Simulation summary

ordered In$_{1.5}$Al$_{0.5}$P in Ibam
functional: PET-OMAD-S (machine-learned potential)
remark: without LO-TO splitting
highest zone-center phonon frequency: 418 cm⁻¹

Mg$_{2}$TiO$_{4}$ in C2/m
functional: PBEsol
volume: 12 Å³ per atom

BaPtAlSn$_{2}$ in Imm2
functional: LDA
remark: doubtful: it includes the strain energy of another functional's geometry
formation energy: -0.7 eV per atom

Cd3Pd3Zn2 in Immm
functional: PBEsol
formation energy: -0.4 eV per atom

LiVCoAl in F$\bar{4}$3m
functional: revPBE0
calculated band gap: 1.6 eV

ordered Ga$_{1.5}$Al$_{0.5}$NAs in Cm
functional: LDA
density of states within about 0.2 eV of the Fermi level: 0.068 states/eV per atom

ordered Cd$_{0.375}$Mg$_{0.625}$S$_{0.75}$Se$_{0.25}$ in P3m1
functional: PBEsol
elastic Debye temperature: 257.1 K

scheelite-type HfSiO$_{4}$
functional: r²SCAN+D3(BJ)
volume: 10 Å³ per atom
experiment: HfSiO4 (I41/amd): volume 10.73 Å³/atom (diffraction)

Pt$_{2}$AuCu$_{2}$ in C2/m
functional: BEEF-vdW
formation energy: -0.1 eV per atom

Al$_{3}$As$_{2}$Sb in P31m
functional: SCAN
calculated band gap: 1.3 eV

Ag2Zn2AlInSe6 in P1
functional: HSE06
calculated band gap: 1.2 eV

LiO$_{8}$ in Cm, under 3 GPa pressure
functional: HSE06
remark: doubtful: it relaxed to a cell whose proportions differ from the given one's by over 8%
calculated band gap: 0.0 eV